Task: estimate the SCAN+rVV10 result for t-HfO2.
Answer: V/N 10.8 Å³ per atom
Measurements on HfO2 (P21/c) find a volume of 11.53 Å³/atom (diffraction).

Q: What does r2SCAN+D3(BJ)-ATM give for RbCdInBr6 (P312)?
A: The wavenumber of the lowest-lying optical phonon at the Brillouin zone centre (negative if imaginary) is 34.24 cm-1, the average high-frequency dielectric constant is 3.094, the n∞ (orientational average) is 1.759 and the Δn (ne − no) is -0.137.

Task: estimate the HSE06 result for CaZnAl (Imma) (remark: doubtful: it includes the strain energy of another functional's geometry).
Answer: ΔEf -0.28 eV atom⁻¹

Q: What does r2SCAN+SOC give for NaYO2 (P63/mmc) (uniaxial [11-20] strain of -2%)?
A: The V/N is 13.8 Å³ per atom.
Experiment gives unstrained NaYO2 (C2/c) a volume of 13.62 Å³/atom (diffraction).

Task: estimate the r2SCAN result for KY2NbO6 (C2/m).
Answer: ΔEf -3.32 eV atom⁻¹

Q: What does HSE06 give for CuTe2 (Pnnm)?
A: The average DOS within approximately ±0.2 eV of the Fermi level is 0.445 states/eV per atom.

Task: estimate the PBEsol result for GdRbO2 (R-3m).
Answer: magnetization M 1.75 μB per atom

Task: estimate the BEEF-vdW result for Ti7Ge (Pm-3).
Answer: average DOS within approximately ±0.2 eV of the Fermi level 1.714 states/eV per atom

Task: estimate the HSE06 result for BaSrCdF6 (Imm2).
Answer: V/N 16.4 Å³ per atom

Q: What does r2SCAN give for HfTiNbN3 (I4mm) (at a pressure of 3 GPa)?
A: The V/N is 10.7 Å³ per atom.

Q: What does AM05 give for MgGeS2 (R-3m)?
A: The V/N is 19.0 Å³ per atom.

Q: What does PET-OMat-S (machine-learned potential) give for D019 Fe3Sn?
A: The wavenumber of the lowest-lying optical phonon at the Brillouin zone centre (negative if imaginary) is 111.7 cm-1.